DFT results

Crystal & Space group & System & measured & Functional & Remark & V/N [Å3/atom] \\
\hline
zinc-blende scandium mononitride & - & - & ScN (Fm-3m): volume = 10.94 Å³/atom (diffraction) & AM05 & - & 14.3 \\
ordered Ge₀.₅Si₀.₅O₂ & Cmmm & +2% biaxial strain in the (001) plane & - & PET-OMat-S+D3(BJ) (machine-learned potential) & - & 9.0 \\
MoReCo₂P₂ & Pmn2₁ & - & - & PET-OMat-S (machine-learned potential) & - & 12.0 \\
Al₂Ru & P-3m1 & - & - & revPBE & - & 15.2 \\
RbCuCrN₂ & P-4m2 & - & - & PBEsol & - & 15.6 \\
HCoSe₂ & Cmcm & - & - & PET-OMat-S (machine-learned potential) & - & 16.8 \\
Mn₂FeCuSb₂ & R3m & - & - & PBE & - & 17.6 \\
Na₆CS & P-6m2 & - & - & MACE-MPA-0 (machine-learned potential) & - & 22.0 \\
LaAu₃InAl & P2/m & - & - & RPBE & - & 22.3 \\
Mo₂CoNiSi₈ & P2/m & - & - & PBE & - & 14.4 \\
manganese tetraphosphide & I4/mmm & started as Immm & MnP4 (P-1): volume = 14.61 Å³/atom (diffraction) & PBEsol & not the ground state & 14.2 \\
ordered MoS₁.₅Se₀.₅ & P3m1 & - & - & rev-vdW-DF2 & - & 18.7 \\
MnFe₃ & C2/m & +1.5% uniaxial strain along [100] & - & MEAM (force field) & - & 12.0 \\
In₃Al₂P₂Sb₃ & Imm2 & - & - & PET-OMat-S (machine-learned potential) & - & 29.7 \\
LiCrRu₂ & Fm-3m & +1% biaxial strain in the (001) plane & - & PBE & - & 12.5 \\
ordered ZnS₀.₈₇₅Se₀.₁₂₅ & P3m1 & - & - & PBE & - & 20.5 \\
nickel monoxide & R-3m & - & NiO (Fm-3m): volume = 9.11 Å³/atom (diffraction) & rigid-ion Morse (force field) & - & 9.2 \\
IrCoAl2 & Fm-3m & -1% uniaxial strain along [111] & - & MACE-MPA-0 (machine-learned potential) & - & 12.8 \\
h-boron nitride & P6₃/mmc & +3% uniaxial strain along [1-100] & unstrained BN (P63/mmc): volume = 9.04 Å³/atom (diffraction) & LDA & - & 8.8 \\
Ag₅Pb₂O₆ & P-31m & -1% biaxial strain in the (11-20) plane & unstrained Ag5Pb2O6 (P-31m): volume = 15.13 Å³/atom (diffraction) & PBE & - & 15.8 \\
HfZr2Fe & P4/mmm & - & - & LDA & - & 17.9 \\
ordered HgSe₀.₅Te₀.₅ & P-4m2 & - & - & AM05 & - & 32.1 \\
Ta₃Nb₄N₇ & C2/m & - & - & PET-OMAD-S (machine-learned potential) & - & 10.5 \\
quartz-type boron orthophosphate & - & - & volume = 9.48 Å³/atom (diffraction) & MACE-MPA-0 (machine-learned potential) & - & 10.0 \\